DFT results

AcThB4C2 [R-3m, rhombohedral] by DFT (r2SCAN) => net spin moment 0.0 Bohr magnetons per atom
CdZnGe2As4 [I-4, tetragonal], neutral vacancy on the Cd sublattice (VCd) by DFT (r2SCAN) => vacancy-induced Δμ_tot 0.00 μB
Cu2BeSiSe2S2 [C2] by hybrid DFT (HSE06) => formation energy per atom -0.6 eV atom⁻¹
MoTeF10 [P2_1, monoclinic] by evGW0 => calculated band-gap energy 6.3 eV
Tl3TaO4 [Imm2, orthorhombic] by DFT (r2SCAN) => net spin moment 0.0 Bohr magnetons per atom
HfZr2O6 [Pbca], (120) surface by DFT (r2SCAN) => E_surf 1.6 J/m²
RhSn4 [P3_121, trigonal] by DFT (r2SCAN) => net spin moment 0.0 Bohr magnetons per atom
V16N17 [P-6m2, hexagonal] by DFT (r2SCAN) => density 6.25 g/cc, energy above the lowest-energy combination of other phases 33 meV/atom, cohesive energy 6.01 eV atom⁻¹, density of states at the Fermi level 0.21 per eV per atom
Sr5Ta4O15 [P-3m1, trigonal] by hybrid DFT (HSE06) => calculated minimum direct band gap 4.48 eV; vs measured: band gap 4.51 eV (powder, optical absorption)
Cr3Mn13Si6 [P4mm, tetragonal] by DFT (r2SCAN) => maximum magnetic moment on an individual atom 3.63 μB, μ_0M_s 0.17 T, unsigned degree of spin polarisation at EF 33 %
BiCdO2I [P4mm] by r2SCAN+D4 => G-modulus 11 GPa, elastic modulus (E) 31 GPa
LiF by hybrid DFT (HSE06) => calculated band-gap energy 11.7 eV; vs measured: band gap 13.6 eV (direct)